First-principles data

Formula & Space group & System & Theory & Remark & Result & lab value \\
\hline
Co2PtRuSi8 & P4/mmm & - & GGA-PBEsol & - & density of states within about 0.4 eV of the Fermi energy 0.308 states/eV per atom & - \\
Mo3ReS6Se2 & P3m1 & +1.5% (0001) biaxial strain & GFN1-xTB (tight binding) & doubtful: it relaxed to a cell whose proportions differ from the given one's by over 8% & volume per atom 19 A^3/atom & - \\
TaMo3CN & Cm & +2.25% biaxial strain in the (001) plane & r²SCAN & - & density of states within about 0.2 eV of the Fermi energy 0.585 states/eV per atom; E_strained − E_unstrained 15.54 meV atom⁻¹; avg. in-plane stress (+ = tension) 7.939 GPa & - \\
B1 CaSe & - & sheared by +1.12% between the [001] and [110] axes & WC & - & computed bandgap 1.9 eV & unstrained CaSe (Fm-3m): band gap 3.85 eV \\
AlInAs2 & P-3m1 & at 1 GPa & rVV10 & - & density of states within about 0.2 eV of the Fermi energy 0.455 states/eV per atom & - \\
Ni2PtRuSi4 & Pm & +1.6% (001) biaxial strain & PET-OMAD-S (machine-learned potential) & - & volume per atom 13 A^3/atom & - \\
NOZr2 & R-3m & - & SevenNet-l3i5 (machine-learned potential) & without LO-TO splitting & highest-frequency Γ mode without LO–TO splitting 556 1/cm & - \\
Si3Sn & P2_1/m & in the GeSi3 lattice & GGA-PBEsol & - & lowest zone-centre optic mode frequency (negative when imaginary) -66.83 1/cm & - \\
S4SnV & - & two-dimensional (2D) nanosheet & GGA-PBEsol & - & density of states within about 0.2 eV of the Fermi energy 0.445 states/eV per atom & - \\
AuCo4In3 & P-6m2 & - & GGA-PBEsol & - & volume per atom 16 A^3/atom & - \\
InO3Sc & P3m1 & - & GGA-PBEsol & without LO-TO splitting & highest-frequency Γ mode without LO–TO splitting 560 1/cm & - \\
Bi2Al4O9 & Pbam & +2% biaxial strain in the (001) plane, other dimensions held & GGA-PBEsol & doubtful & E_strained − E_unstrained 6.920 meV atom⁻¹ & - \\